Crystal & Symmetry & Functional & Result & experimental value \\
\hline
Al40Ba21 & P31m, No. 157 & DFT-r2SCAN & average volume per atom 27.6 Å3/atom & volume = 27.28 Å³/atom (293 K, diffraction) \\
YCaSr2S4 & P2/m, No. 10 & DFT-r2SCAN & principal component of the electric field gradient at the calcium site 0.49 ×10²¹ V/m²; EFG asymmetry parameter η at the Ca site 0.02; abs(CQ) for Ca 0.487 MHz; highest-frequency Ca NQR line 0.104 MHz; principal component of the electric field gradient at the yttrium site 0.81 ×10²¹ V/m²; EFG asymmetry parameter η at the Y site 0.56 & - \\
La2Pt3CuGe4 & P-4m2 & DFT-r2SCAN & product of resistivity and electron mean free path along the least favourable axis 26.8 ×10⁻¹⁶ Ω m² & - \\
Cs4P3 & Cmcm, No. 63 & r²SCAN+rVV10 & average Bader charge of Cs 0.69 e; average Bader charge of P -0.93 e & - \\
Mo2Gd2C3 & C2/m, No. 12 & DFT-r2SCAN & orbital-resolved DOS at EF for Gd 5d (eV⁻¹ per Gd atom) 0.20; orbital-resolved DOS at EF for Gd 4f (eV⁻¹ per Gd atom) 0.022; orbital-resolved DOS at EF for Mo 4d (eV⁻¹ per Mo atom) 0.41; orbital-resolved DOS at EF for C 2p (eV⁻¹ per C atom) 0.087 & - \\
IrCo3 & Pmmm, No. 47 & DFT-r2SCAN & magnetisation μ0M 1.65 T; spin polarization of the density of states at the Fermi level -56 % & - \\
Au3AgPd2 & Fddd, No. 70 & DFT-r2SCAN & average interband dielectric loss factor ε″ over the 800–2500 nm band 19 & - \\
Mo6ScNa9O24 & R-3, No. 148 & DFT-r2SCAN & dNN(Mo–O) 1.74 Å; dNN(Sc–O) 2.08 Å; dNN(Na–O) 2.31 Å & - \\
Ga2Zn5Ag4 & P2/m, No. 10 & DFT-r2SCAN & shortest Zn–Zn bond length 2.50 Å; dNN(Zn–Ga) 2.56 Å; dNN(Ag–Zn) 2.75 Å & - \\
CuPmPBr & R-3m, No. 166 & r²SCAN+rVV10 & formation energy from the elements -1.38 eV atom⁻¹ & - \\
Pt12Fe3Mn & P4/mmm, No. 123 & DFT-r2SCAN & dNN(Fe–Pt) 2.72 Å; shortest Pt–Pt bond length 2.73 Å; dNN(Mn–Pt) 2.76 Å & - \\
PtMgY2O6 & R3, No. 146 & r²SCAN shifted to the HSE06 gap & ordinary refractive index at 589 nm 2.17; real part of the refractive index for E ∥ c at 589 nm 2.12 & - \\
RbOH·H2O & P2_1/c, No. 14 & DFT-r2SCAN & energy above the hull (EAH) 0.0 meV atom⁻¹; cohesive energy 3.53 eV atom⁻¹; mass per unit volume 2.90 g/cm³ & - \\
RhScP & P2_1/m, No. 11 & DFT-r2SCAN & ε″ (interband, 3 eV) 16; ε″ (interband, 5 eV) 8.6 & - \\
Al4IrRu2Ni & R-3m, No. 166 & DFT-r2SCAN & absorption cross section per unit volume of a small sphere in water from 400 to 700 nm 17 μm²/μm³; absorption cross section per unit volume of a small sphere in water from 700 to 1350 nm 7.6 μm²/μm³ & - \\
YTlK2O4 & P2/m, No. 10 & DFT-r2SCAN & average volume per atom 15.9 Å3/atom & - \\
Bi2Ga2In7 & C2/m, No. 12 & DFT-r2SCAN & free-carrier plasma energy without interband screening 6.37 eV; minimum principal-axis bare plasma energy ħω_p,min 5.65 eV; lowest plasmon frequency 11.51 eV; negative of the ratio of the real to the imaginary part of the permittivity at 633 nm 1.4; solar-weighted absorptance of an optically thick sample 15 %; visible transmittance T_vis at a film thickness of 10 nm 12 % & - \\
InAgZr6 & Pm-3, No. 200 & DFT-r2SCAN & average Bader charge of Zr 0.57 e; average Bader charge of Ag -1.83 e; average Bader charge of In -1.61 e & - \\
Co2ScGe2 & I4/mmm, No. 139 & DFT-r2SCAN & ε″ (interband, 0.5 eV) 57; ε″ (interband, 0.75 eV) 36; ε″ (interband, 1 eV) 29; ε″ (interband, 1.25 eV) 30; ε″ (interband, 1.5 eV) 19; ε″ (interband, 2 eV) 11 & - \\
ScY2LaSb4 & P2/m, No. 10 & r²SCAN+rVV10 & ε″ (interband, 0.5 eV) 2.0; ε″ (interband, 0.75 eV) 3.7; ε″ (interband, 1 eV) 15; ε″ (interband, 1.25 eV) 15; ε″ (interband, 1.5 eV) 14; ε″ (interband, 2 eV) 13 & - \\
Al3Ni7 & C2/m, No. 12 & DFT-r2SCAN & Ni 3d orbital occupancy per atom 8.9; EF-referenced center of mass of the occupied Ni 3d partial DOS -1.96 eV; Al 3p orbital occupancy per atom 2.4; EF-referenced center of mass of the occupied Al 3p partial DOS -4.30 eV & - \\
Pt2Mg2Y & I4/mmm, No. 139 & DFT-r2SCAN & Y 4d orbital occupancy per atom 2.0; EF-referenced center of mass of the occupied Y 4d partial DOS -2.88 eV; Pt 5d orbital occupancy per atom 9.3; EF-referenced center of mass of the occupied Pt 5d partial DOS -3.37 eV & - \\
Ni12Sc2P7 & P-6, No. 174 & DFT-r2SCAN & bulk elastic modulus 195 GPa & - \\
Pt3Mg2O8 & C2/m, No. 12 & DFT-HSE06 & calculated smallest direct gap 3.16 eV; calculated SOC-corrected band gap 3.12 eV; calculated lowest direct bandgap including spin-orbit interaction 3.23 eV & - \\